Calculated properties

With HSE, we obtain for GeSi₃O₈ (Immm) (-4.5% [010] uniaxial strain) a calculated smallest direct gap of 6.078 eV.
With vdW-DF, we obtain for W₂MoTa (Pmmm) a cell volume per atom of 17 Å³/atom.
Calculations on α-SnCsBr₃ with GGA-PBE (remark: without LO-TO splitting) yield a highest phonon wavenumber at q = 0 (without LO–TO splitting) of 40 1/cm.
With revPBE+D3(BJ), we obtain for AlInPSb (Pmm2) (+1% (001) biaxial strain) an E_strain of 1.334 meV per atom and a mean biaxial stress (tension positive) of 0.812 GPa.
With GW (G0W0 from PBE), we obtain for wurtzite GaP a calculated E_gap of 2.0 eV. As measured, GaP (P63mc) has a band gap of 2.19 eV (nanostructure, film, 10 K, photoluminescence excitation).
Calculations on SnZnSeTe (P-6m2) with r²SCAN+D3(BJ) yield a cell volume per atom of 34 Å³/atom.
Calculations on LaYAl2O6 (P4/mmm) with r²SCAN (remark: doubtful: it includes the strain energy of another functional's geometry) yield an E_f of -3.6 eV per atom.
With HSEsol, we obtain for a two-dimensional (2D) nanosheet of Ge₂PBr (+1% equibiaxial in-plane strain) an E_vac − E_CBM of 4.2 eV.